Computed values

crystal	space group	functional	remark	volume [Å^3/atom]	measured
Co2PdGe2	P4/mbm	CHGNet 0.3.0 (machine-learned potential)	-	13.1	-
Zn4HgS2Te3	Cm	r2SCAN	-	25.8	-
CoSrO6At	P312	PET-MAD-S 1.6 (machine-learned potential)	-	14.0	-
CuScSSe	C2/m	r2SCAN	-	19.6	-
GaScN2	R-3m	HSE06	-	10.4	-
Y2GeCl2	P-3m1	rVV10	-	26.5	-
Fe2SiGe	P4/mmm	PBEsol	-	11.1	-
GaY6As2	P-62m	PBEsol	-	24.4	-
Tl2Co3O8	C2/m	PET-OMat-S (machine-learned potential)	-	11.4	-
Y7ScO12	Pm	r2SCAN	-	12.6	-
CdZn2BeSeTe3	Cm	SG4	-	26.3	-
S	C2/c	rev-vdW-DF2	-	24.1	volume = 24.55 Å³/atom (163 K, diffraction)
Cd2Hg3STe4	Cm	PBEsol	-	32.3	-
Cu2RhTi	I4/mmm	PBEsol	-	12.9	-
In3GaSb4	Amm2	PET-MAD-S 1.6 (machine-learned potential)	-	35.3	-
Zn2MgS3	Imm2	PBEsol	-	20.3	-
Ni4W3MoV8	I4/mmm	HSE12	doubtful: the cells may be in different spin or electronic states, so their differences needn't come from the stated change	13.1	-
Pb2Si7C	Cm	PET-MAD-S 1.6 (machine-learned potential)	-	21.6	-
PdAg5Pt2Mg4	Cm	MACE-MPA-0 (machine-learned potential)	-	17.2	-
SrAu3Ga4	P4/mmm	PBEsol	-	20.3	-
NiCo3Ru2	P3m1	PBEsol	-	11.6	-
Ag3I2ClBr6	C2/m	PBEsol	-	29.0	-
Au2Mo	Cmcm	PBEsol	-	16.3	-
Ga5ZnLa6	Immm	PBEsol	-	25.5	-